Computed values

DFT-r2SCAN gives Ag₂TlPBr₆ [R3̄, rhombohedral] a volume of 31.6 Å³ per atom.
DFT-PBEsol gives ReAlB₄ [P6/mmm, hexagonal] a lowest optical phonon at the zone centre (negative if imaginary) of -37.09 cm⁻¹.
PBEsol+DMFT gives B2 NiMn (+1.5% uniaxial strain along [001]) a largest lasting moment of a d shell in the paramagnet of 3.638 μB and a largest instantaneous moment of a d shell of 3.769 μB.
DFT-HSE06 gives ordered PtS₀.₅SeTe₀.₅ [P3m1, trigonal] (remark: doubtful: it includes the strain energy of another functional's geometry) a formation energy of -0.42 eV per atom.
DFT-r2SCAN predicts that La₄NiGa₃ [Pmm2, orthorhombic] has a formation energy of -0.56 eV per atom.
SCAN predicts that Al₅InAs₆ [P3̄1m, trigonal] has a density of states within about 0.4 eV of the Fermi level of 0.290 states/eV per atom.
DFT (LDA) predicts that NiBiTe [Pmn2₁, orthorhombic] has a volume of 21.9 Å³ per atom.
DFT-PBEsol predicts that Cs₄Sr₄P₂BiAs [I4mm, tetragonal] has a volume of 40.7 Å³ per atom.
optPBE-vdW predicts that Ag2InF5 [Immm] has a formation energy of -1.88 eV per atom.
DFT-PBEsol predicts that SrPbCu₂As₂ [P3̄m1, trigonal] has an elastic constant C33 of 81.77 GPa, an elastic constant C44 of 32.29 GPa, a Poisson's ratio (Hill average) of 0.294, a longitudinal speed of sound in a polycrystal of 3.900 km/s, a transverse speed of sound in a polycrystal of 2.108 km/s and an elastic Debye temperature of 253.1 K.
DFT-r2SCAN predicts that SrMg₅ [P6/mmm, hexagonal] has a lowest optical phonon at the zone centre (negative if imaginary) of 72.76 cm⁻¹.
PET-OMAD-S (machine-learned potential) predicts that KCdSbBr₃Cl₃ [P1, triclinic] has a volume of 32.5 Å³ per atom.
PET-OMat-S (machine-learned potential) predicts that Sc2Zr2CoNiZn2 [I4mm] has a transverse speed of sound in a polycrystal of 2.484 km/s and an elastic Debye temperature of 320.2 K.
DFT-r2SCAN predicts that tetragonal strontium molybdate(VI) (+4.5% biaxial strain in the (100) plane, other dimensions held) has a mean distance to the nearest neighbour of 1.927 Å, a shortest distance from Mo to its first shell of neighbours of 1.778 Å and a longest distance from Mo to its first shell of neighbours of 1.782 Å.
PET-MAD-S 1.6 (machine-learned potential) predicts that Sr₂SbH [P4/nmm, tetragonal] has a lowest optical phonon at the zone centre (negative if imaginary) of 56.30 cm⁻¹.
DFT-HSE06 gives SrCaAu₂Zn [Imm2, orthorhombic] (+2% uniaxial strain along [001], other dimensions held) a lowest optical phonon at the zone centre (negative if imaginary) of 53.01 cm⁻¹.
HSE06+D3(BJ) gives MgAcGeBr [R3̄m, rhombohedral] (at 1 GPa) a lowest optical phonon at the zone centre (negative if imaginary) of 40.15 cm⁻¹.
MACE-MPA-0 (machine-learned potential) gives HgZn4Te5 [R3m] (-1.5% uniaxial strain along [1-100]) a lowest optical phonon at the zone centre (negative if imaginary) of 22.19 cm⁻¹.
In the lab, unstrained Si (diamond cubic, Fd-3m) shows a thermal conductivity of 150 W/(m K) (300 K). DFT-r2SCAN predicts that Si [C2/m] (+2% uniaxial strain along [100]) has a lowest optical phonon at the zone centre (negative if imaginary) of 101.5 cm⁻¹, a mean lattice thermal conductivity at 300 K of 63.28 W/(m K) and a mean lattice thermal conductivity at 300 K with a single isotope of each element of 65.96 W/(m K).
DFT-PBEsol gives ordered Cd₀.₄Hg₀.₆S₀.₆Se₀.₄ [Imm2, orthorhombic] (-1.2% biaxial strain in the (001) plane) (remark: without LO-TO splitting) a highest zone-center phonon of 269 cm⁻¹.
DFT-r2SCAN predicts that BaAlBSnO₆ [R3, rhombohedral] has a mean electronic relative permittivity of 3.111, a long-wavelength refractive index (mean over directions) of 1.764 and a birefringence (extraordinary less ordinary index) of -0.088.
DFT-PBEsol gives Pb₂CdSnSe₄ [R3̄m, rhombohedral] a volume of 26.3 Å³ per atom.
MACE-MPA-0 (machine-learned potential) gives Zr₅CN₄ [P6̄m2, hexagonal] a lowest optical phonon at the zone centre (negative if imaginary) of 52.91 cm⁻¹.
DFT-r2SCAN predicts that Mg7S3SeTe3 [R3m] (remark: without LO-TO splitting) has a highest zone-center phonon of 389 cm⁻¹.
DFT-PBEsol predicts that Ca₃MgC₄N₈ [R3̄m, rhombohedral] has a bulk modulus of 80 GPa.
rev-vdW-DF2 predicts that V₂GaC [R3m, rhombohedral] has a volume of 11.8 Å³ per atom.
vdW-DF2 gives Ag₃Au₃H₄F₂ [Cm, monoclinic] a formation energy of -0.34 eV per atom.
DFT-PBEsol gives TiTaRu4Al2 [P4/mmm] (remark: without LO-TO splitting) a highest zone-center phonon of 356 cm⁻¹.
DFT-PBEsol predicts that TlHF2 [R-3m] (+0.5% uniaxial strain along [0001]) has a lowest optical phonon at the zone centre (negative if imaginary) of 75.51 cm⁻¹, a mean electronic relative permittivity of 2.466, a long-wavelength refractive index (mean over directions) of 1.571 and a birefringence (extraordinary less ordinary index) of -0.032.
DFT-PBEsol predicts that K₆B₂Sb₂AsP [P1, triclinic] has a static dielectric constant of 10.2.
Experimentally, ZnTe (F-43m) at ambient pressure has a volume of 28.22 Å³/atom (diffraction). CHGNet 0.3.0+D3(BJ) (machine-learned potential) gives zinc telluride [P6₃mc, hexagonal] (at 1 GPa) a volume of 27.8 Å³ per atom.
DFT (LDA) predicts that TiAuIn [P6₃/mmc, hexagonal] has a density of states within about 0.2 eV of the Fermi level of 0.926 states/eV per atom.